Calculated properties

1. SnBiSbTe<sub>4</sub>, isolated sheet, under an in-plane biaxial strain of -1.5%: GGA-PBE CBM depth below vacuum 4.2 eV
2. AlB<sub>3</sub>N<sub>4</sub> (No. 187), external pressure of 1.5 GPa: GW (G0W0 from PBE) calculated energy band gap 3.9 eV
3. Hf<sub>3</sub>ZrCN<sub>3</sub> (No. 6), uniaxial strain ∥ [100]: +0.8%: GGA-PBEsol first-shell C bond distance (max.) 2.275 Å, ⟨ε<sub>⊥</sub>⟩ -0.145 %
4. Pt<sub>7</sub>Li (No. 225): GGA-PBEsol V/N 15 Å³/atom [measured: volume 14.41 Å³/atom (diffraction)]
5. CsCl-type AgLi: PBE+D3(BJ) C<sub>44</sub> 37.95 GPa, ν (Hill average) 0.333
6. NaCl-type thallous iodide: r²SCAN V/N 44 Å³/atom [measured: TlI (Pm-3m): volume 36.99 Å³/atom (diffraction)]
7. LaPtSb (P-6m2): GGA-PBE lowest Γ-point phonon frequency excluding acoustic modes (imaginary reported as negative) -40.06 1/cm
8. Fe<sub>5</sub>Pt<sub>3</sub> (No. 65): GGA-PBEsol magnetic moment 1.9 μB/atom